Simulation summary

[DFT-HSE06] Ga4Hg2GeSiP8 (P-42m, tetragonal): calculated band gap = 0.9 eV
[DFT-HSE06] TaCoO4 (P-421m, tetragonal): calculated band gap = 3.5 eV
[DFT-HSE06] RbAsP2O7 (C2, monoclinic): calculated band gap = 6.3 eV
[DFT-r2SCAN] AlB2-type ZrB2: calculated band gap = 0.0 eV
[DFT-HSE06] W2MgO6 (P42/mnm, tetragonal): calculated band gap = 2.1 eV
[DFT-r2SCAN] NiSiTe (Pbca, orthorhombic): calculated band gap = 0.0 eV
[DFT-HSE06] triclinic W2La2O9: calculated band gap = 4.6 eV
[DFT-HSE06] GdB3O6 (P-1, triclinic): calculated band gap = 7.5 eV
[DFT-r2SCAN] Mg23Sr6Na (Fm-3m, cubic): calculated band gap = 0.0 eV
[DFT-HSE06] LiGeAsO5 (C2/m, monoclinic): calculated band gap = 5.2 eV
[DFT-HSE06] Ti2SrBaO6 (R3m, rhombohedral): calculated band gap = 3.6 eV; vs observed: Ti2SrBaO6 (alloy, Pm-3m): band gap = 3.46 eV (film, optical absorption edge)
[r2SCAN+rVV10] HgBi2O4 (C2/m, monoclinic): calculated band gap = 2.3 eV